Simulation summary

| Crystal | Space group | System | observed | Functional | Remark | Volume per atom [Å3/atom] |
|---|---|---|---|---|---|---|
| As2BiScSe2Te4 | Pm, monoclinic | - | - | r²SCAN+rVV10 | - | 29 |
| AlAsSSe3 | P1 | +0.8% uniaxial strain along [010] | - | PBEsol | - | 25 |
| AgAuPd2Sn4 | P-3m1, trigonal | - | - | PBEsol | - | 21 |
| Al2Ga3P4Sb | R3m, rhombohedral | (11-20) biaxial strain, ε = -1.5% | - | GFN1-xTB (tight binding) | - | 23 |
| In3Mn2Ni | P4/mmm, tetragonal | - | - | PBEsol | - | 16 |
| C4H10F4SnS2 | P21/c, monoclinic | - | - | HSE06+D3 | - | 11 |
| Al5As3P2 | I-4m2, tetragonal | external pressure of 1 GPa | - | PBEsol | - | 22 |
| L10 PtFe | P4/mmm | +1.6% biaxial strain in the (001) plane | unstrained PtFe (P4/mmm): volume = 13.70 Å³/atom (diffraction) | optB88-vdW | not the ground state | 14 |
| B4HfZr | P6/mmm, hexagonal | (10-10) biaxial strain, ε = -1% | - | LDA | - | 10 |
| Al2C2Cr3Nb | P3m1, trigonal | (0001) biaxial strain, ε = -1% | - | PET-MAD-S 1.6 (machine-learned potential) | - | 12 |
| Pt | Fm-3m | - | volume = 15.09 Å³/atom (diffraction) | PBEsol | - | 15 |
| BaPb2 | Pnma | - | - | PBEsol | - | 36 |
| Hf2Ti4AuSb | Pm | - | - | SG4 | - | 18 |
| KNa2P | R3m, rhombohedral | - | - | HSE06 | - | 30 |
| B3Ti2Zr2 | C2/m, monoclinic | - | - | PET-OMat-S (machine-learned potential) | - | 15 |
| AsHInRb | P63mc, hexagonal | - | - | r2SCAN | - | 26 |
| AgF6Hf | I4/mmm, tetragonal | - | - | PBEsol | - | 18 |
| Al5Co4Ru | Cmmm, orthorhombic | (001) biaxial strain, ε = -2.4% | - | r2SCAN | - | 11 |
| Co2Au2In3Sn | Pmm2 | - | - | PBEsol | - | 18 |
| InTiZn | P63/mmc, hexagonal | - | - | PBEsol | - | 17 |
| C6H3I2NSe3 | P-1, triclinic | [010] axis strained uniaxially by -1.5% | - | rVV10 | - | 18 |
| V7Co | Im-3m | - | - | HSE06 | - | 12 |
| B2PdPt5 | Immm, orthorhombic | - | - | PBEsol | - | 13 |
| Al3C2NTi6 | P6322, hexagonal | (0001) biaxial strain, ε = -1.5% | - | r2SCAN | - | 13 |
| As2Ga5N3 | R3m, rhombohedral | - | - | PET-OMAD-S (machine-learned potential) | - | 15 |
| AlAs6Ga3In2 | P1, triclinic | - | - | r2SCAN | - | 25 |
| Se6Sn5 | R-3m, rhombohedral | (0001) biaxial strain, ε = +1% | - | r²SCAN+rVV10 | - | 27 |
| Al2SSe | R3m, rhombohedral | - | - | r²SCAN+rVV10 | - | 23 |
| Mg2O3V | P-3m1, trigonal | - | - | PBEsol | - | 9 |
| Ba2Ga4Li3Pd | P-4m2, tetragonal | - | - | PET-OMat-S (machine-learned potential) | - | 24 |
| Sr2LiAgP2 | Pmm2 | - | - | HISS+SOC | - | 23 |
| C4Ta7V | Pm, monoclinic | - | - | PET-MAD-S 1.6 (machine-learned potential) | - | 13 |